First-principles data

Cd$_{2}$Hg$_{4}$Se$_{3}$S$_{3}$ (P1, triclinic); r²SCAN; ΔH$_{f}$: -0.42 eV atom⁻¹
face-centered cubic platinum; HSE06; density of states within about 0.2 eV of the Fermi energy: 1.414 states/eV per atom; average Fermi velocity: 5.026 10⁵ m/s
TiPt (Cmcm, orthorhombic); optB88-vdW; density of states within about 0.2 eV of the Fermi energy: 0.900 states/eV per atom; average Fermi velocity: 2.657 10⁵ m/s
Rb$_{2}$Li$_{2}$ZnCdSe$_{4}$ (C222, orthorhombic); PBEsol+D3(BJ); ΔH$_{f}$: -1.13 eV atom⁻¹
K2TaNbO6 (Imm2); MS0 (remark: doubtful: it includes the strain energy of another functional's geometry); ΔH$_{f}$: -2.76 eV atom⁻¹
BaPdCuSi (R3m); WC; density of states within about 0.2 eV of the Fermi energy: 0.442 states/eV per atom; average Fermi velocity: 6.015 10⁵ m/s
InAl$_{5}$As$_{3}$Bi$_{3}$ (P3m1, trigonal); GGA-PBEsol; wavenumber of the lowest-lying optical phonon at the Brillouin zone centre (negative if imaginary): 24.81 1/cm; orientation-averaged phonon thermal conductivity at room temperature: 9.674 W/m-K; basal-plane (⊥ c) lattice thermal conductivity at room temperature: 11.40 W/m-K; mean phonon thermal conductivity κ$_{ph}$ at room temperature, excluding phonon-isotope scattering: 9.675 W/m-K
Ti$_{2}$Se (P6$_{3}$/mmc, hexagonal), -1.2% equibiaxial strain in (0001); OFR2; volume: 16.9 Å³ per atom; vs lab value: unstrained Ti2Se (Pnnm): volume 16.46 Å³/atom (diffraction)
NiSi2P3 (Imm2); SCAN+rVV10; density of states within about 0.2 eV of the Fermi energy: 0.214 states/eV per atom
CuBOSe (Cc, monoclinic), pressure: 3 GPa; r²SCAN; wavenumber of the lowest-lying optical phonon at the Brillouin zone centre (negative if imaginary): 46.46 1/cm; direction-averaged optical dielectric constant: 7.542; long-wavelength refractive index n$_{∞}$ averaged over polarisation directions: 2.746
V$_{3}$C$_{4}$ (Immm, orthorhombic), constrained to the V$_{3}$B$_{4}$ lattice; r²SCAN (remark: without LO-TO splitting); highest phonon wavenumber at q = 0 (without LO–TO splitting): 1132 1/cm
Hg$_{4}$SSe$_{3}$ (P-4m2, tetragonal); GGA-PBEsol (remark: doubtful: two programs disagree under PBEsol; metallic, and in good metals electrons carry most of the heat; the lattice part leaves out scattering by electrons, so may be too high); orientation-averaged phonon thermal conductivity at room temperature: 0.964 W/m-K; basal-plane (⊥ c) lattice thermal conductivity at room temperature: 1.002 W/m-K; lattice contribution to the c-axis thermal conductivity at room temperature: 0.888 W/m-K; mean phonon thermal conductivity κ$_{ph}$ at room temperature, excluding phonon-isotope scattering: 0.966 W/m-K
La$_{2}$Zn$_{3}$NiAl$_{2}$ (P3m1, trigonal); r²SCAN; density of states within about 0.2 eV of the Fermi energy: 0.611 states/eV per atom
CrBr$_{2}$Cl (P1, triclinic); HSE06; computed band gap: 3.19 eV
rhombohedral selenium (R-3, rhombohedral), pressure: 8 GPa; LDA (remark: without LO-TO splitting); highest phonon wavenumber at q = 0 (without LO–TO splitting): 199 1/cm; vs lab value: Se (trigonal, P3121) at ambient pressure: highest zone-centre phonon 237 cm⁻¹ (A1 mode, Raman scattering)
MgTe (magnesium telluride) (Fm-3m, cubic); GW (G₀W₀@HSE06); computed band gap: 1.50 eV; vs lab value: MgTe (F-43m): band gap 3.5 eV (quoted in the Experimental column of Table 1)
BaGaAlSe$_{4}$ (P4/nbm, tetragonal); r2SCAN+rVV10; direction-averaged hole mass m$_{h}$ (harmonic mean): 0.642 m_e
CaZrIr$_{2}$ (P4/mmm, tetragonal); GGA-PBEsol; product of resistivity and electron mean free path along the c direction: 11.26 10⁻¹⁶ Ω m²; Poisson's ratio (Voigt–Reuss–Hill average): 0.312; longitudinal sound velocity v$_{l}$ (polycrystalline): 4.202 km s⁻¹; S-wave velocity of the polycrystalline material: 2.194 km s⁻¹; Debye temperature Θ$_{D}$ from the average sound velocity: 276.9 K
SnGeSe2 (Cm); optPBE-vdW; volume: 32.3 Å³ per atom
SrZnOTe (P6$_{3}$mc, hexagonal); LMBJ; direction-averaged hole mass m$_{h}$ (harmonic mean): 0.429 m_e
Hf$_{4}$BN (Cmmm, orthorhombic); r²SCAN; density of states within about 0.2 eV of the Fermi energy: 0.497 states/eV per atom; intraband plasma frequency ω$_{p}$ (isotropic average): 3.750 eV; directionally averaged resistivity–mean free path product: 15.20 10⁻¹⁶ Ω m²
VSnSSe$_{3}$ (Cm, monoclinic); r2SCAN+D3(BJ); density of states within about 0.2 eV of the Fermi energy: 0.273 states/eV per atom; spin polarisation of the electronic states near the Fermi level: 56.85 %; maximum local spin moment: 1.310 μB
antiperovskite Lu$_{3}$AlC (Pm-3m, cubic); r²SCAN; ρ: 8.921 g cm⁻³; avg. NN distance r$_{NN}$: 2.554 Å; lattice parameter a: 4.717 Å; average nearest-neighbor distance at the 2-coordinate Lu site: 2.359 Å
B$_{5}$N$_{3}$PAs (Imm2, orthorhombic), under +2.25% shear between [001] and [100]; GFN1-xTB (tight binding) (remark: without LO-TO splitting); highest phonon wavenumber at q = 0 (without LO–TO splitting): 987 1/cm
ZnBiBr (Cmcm), on the lattice of ZnBiI; rVV10 (remark: without LO-TO splitting); highest phonon wavenumber at q = 0 (without LO–TO splitting): 166 1/cm
AlB4N5 (Imm2); r²SCAN; computed band gap: 3.88 eV
NbSnPtS$_{6}$ (P3m1, trigonal); r2SCAN-L; density of states within about 0.2 eV of the Fermi energy: 0.273 states/eV per atom
SiGe (P-4m2, tetragonal), uniaxially strained by +1% along [100]; r²SCAN; volume: 21.5 Å³ per atom
Bi$_{4}$Sb$_{2}$S$_{3}$ (P-3m1, trigonal); r2SCAN+D3(BJ) (remark: without LO-TO splitting); highest phonon wavenumber at q = 0 (without LO–TO splitting): 225 1/cm
Ba$_{3}$SrAg$_{4}$Se$_{6}$ (Cm, monoclinic), -1% equibiaxial strain in (100); B3PW91; computed band gap: 2.32 eV
Mo$_{2}$ReSSe$_{5}$ (Cm, monoclinic); r2SCAN+rVV10; density of states within about 0.2 eV of the Fermi energy: 0.506 states/eV per atom
Y$_{2}$BiSbS$_{6}$ (Pm, monoclinic); GGA-PBEsol; wavenumber of the lowest-lying optical phonon at the Brillouin zone centre (negative if imaginary): 55.70 1/cm